Al2NP (space group Pmc21, No. 26), biaxial ε∥ = -3%, (010) plane / DFT-PBEsol (remark: without LO-TO splitting) / maximum zone-center phonon frequency (no LO-TO splitting): 697 cm⁻¹
KSr4 (space group R-3m, No. 166) / DFT-HSE06 (remark: without LO-TO splitting) / maximum zone-center phonon frequency (no LO-TO splitting): 97 cm⁻¹
CsCaInBr2Cl4 (space group C2, No. 5) / DFT-r2SCAN (remark: without LO-TO splitting) / maximum zone-center phonon frequency (no LO-TO splitting): 260 cm⁻¹
Ag2HgGeSe2Te2 (space group Fmm2, No. 42), [100] axis strained by +3%, remaining dimensions unchanged / DFT-PBEsol (remark: without LO-TO splitting) / maximum zone-center phonon frequency (no LO-TO splitting): 226 cm⁻¹
Nb5Sn (space group Cmmm) / MACE-MPA-0 (machine-learned potential) (remark: without LO-TO splitting) / maximum zone-center phonon frequency (no LO-TO splitting): 214 cm⁻¹
ScRuRhGa (space group F-43m, No. 216) / PET-OMat-S (machine-learned potential) (remark: without LO-TO splitting) / maximum zone-center phonon frequency (no LO-TO splitting): 235 cm⁻¹
WMoO4 (space group Imm2, No. 44) / DFT-PBEsol (remark: without LO-TO splitting) / maximum zone-center phonon frequency (no LO-TO splitting): 805 cm⁻¹
AgCN (silver cyanide) (space group P6mm, No. 183) / optB88-vdW (remark: without LO-TO splitting) / maximum zone-center phonon frequency (no LO-TO splitting): 2198 cm⁻¹; vs experiment: AgCN (R3m): highest zone-centre phonon 2164 cm⁻¹ (powder, infrared spectroscopy)